How well do first-principles methods describe RbW3Cl9 (P-3)?

Volume. In the lab it is 24.23 Å³/atom (298 K, diffraction). Calculations give 26.13 Å³/atom with r2SCAN+U.